Compound; Space group; Case; Theory; Calculated VBM–CBM gap [eV]; experiment
CdZn3S2Se2; P3m1; -3.6% biaxial strain in the (0001) plane; HSE06@PBE; 1.39; -
Pd6GeSi2; P-62m, no. 189; ε_[11-20] = +1.5%, uniaxial; LAK; 0.00; -
chromium molybdenum nitride (CrMoN2); P63/mmc, no. 194; +2.4% isotropic strain within the (0001) plane; LDA (VWN); 0.00; -
SnGe6Pb; P3m1, no. 156; +1.5% isotropic strain within the (0001) plane; vdW-DF-cx; 0.00; -
alpha-WO3; P4/nmm, no. 129; -; DFT-HSE06; 1.68; WO3 (P21/c): band gap 2.7 eV
iron carbide (Fe3C); Pnma, no. 62; -2.4% isotropic strain within the (001) plane; revPBE; 0.00; unstrained Fe3C (Pnma): band gap 0 eV (a metal, no gap)
Na2TaNbO6; R3; -0.5% uniaxial strain along [0001]; HSE06@PBE; 4.54; -
indium yttrium aluminum nitride (In2YAl3N6); Cm, no. 8; -; DFT-PBE; 1.53; -
Al2B2N3Sb; P3m1, no. 156; -; DFT-PBEsol; 0.00; -
sodium thallium fluoride (Na3TlF6); Fm-3m, no. 225; -; DFT-PBEsol; 3.52; -
ordered Mg0.25Cd0.25Zn0.5O; Pm, no. 6; -; DFT-PBEsol; 0.73; -
tetragonal HfO2; -; ε_[001] = +1%, uniaxial; GW (G₀W₀@PBE); 6.16; unstrained HfO2 (monoclinic, P21/c): band gap 5.7 eV
InSb; Pmmn; +1% biaxial strain in the (100) plane; DFT-PBE; 0.00; unstrained InSb (ZnS type, F-43m): band gap 0.17 eV (298 K)
ordered Ge0.125Si0.875; Pmm2, no. 25; shear strain of +1.5% between the [100] and [010] directions; DFT-HSE06; 1.06; -
Zr; Fm-3m, no. 225; -; DFT (LDA); 0.00; Zr (P63/mmc): band gap 0 eV (a metal, no gap)
B1 LiF; -; at 20 GPa; DFT-PBEsol; 11.04; LiF (rock-salt, Fm-3m) at ambient pressure: band gap 14.0 eV (approximate)
Sc2Ge2Te5; P-3m1; -; rev-vdW-DF2; 0.63; -
potassium selenide (K2Se3); Cmc21, no. 36; -3% isotropic strain within the (010) plane; HSE06@PBE; 1.39; -
ordered In0.5Ga0.25Al0.25N; Pm, no. 6; -; DFT-HSE06; 1.64; -
KCuZrS3; Cmcm; +2% biaxial strain in the (100) plane, other dimensions held; DFT (LDA); 0.46; unstrained KCuZrS3 (Cmcm): band gap 1.4 eV (powder, diffuse reflectance)
lanthanum chromium germanide (LaCrGe3); P63/mmc, no. 194; ε_[11-20] = -3%, uniaxial; vdW-DF-cx; 0.00; unstrained LaCrGe3 (hexagonal, P63/mmc): band gap 0 eV (metallic, no gap)
monoclinic Ga2S3; -; -; WC; 1.55; band gap 2.8 eV
ordered Si0.5Sn0.5O2; Cmmm, no. 65; -; TASK; 3.54; -
titanium oxide (TiO2); P42/nmc, no. 137; in the HfO2 lattice; B3LYP; 3.47; unstrained TiO2 (phase not stated): band gap 3.0 eV (bulk)
GeSc2SeTe3; Imm2, no. 44; +3% isotropic strain within the (100) plane; DFT-HSE06; 1.01; -
thallium cadmium tin telluride (Tl2CdSnTe4); I-42m, no. 121; in the Tl2CdGeTe4 lattice; GLLB-SC; 0.84; -
potassium cadmium phosphide (K4CdP2); R-3m, no. 166; -; PBE+D3(BJ); 0.83; -
bismuth selenide (Bi2Se3); R-3m, no. 166; -; HSEsol; 0.00; band gap 0.3 eV (rhombohedral, single crystal)
gold copper bromide (AuCuBr2); P3m1, no. 156; in the AuCuCl2 lattice; PBEsol0; 1.40; -
SnPb3Se4; Pm-3m; -; PBE+rVV10L; 0.00; -
diamond cubic Si; -; -; HSEsol; 1.08; band gap 1.12 eV (adamantine, 300 K)
InGa3S4; P3m1; -; GW (G₀W₀@PBE); 2.21; -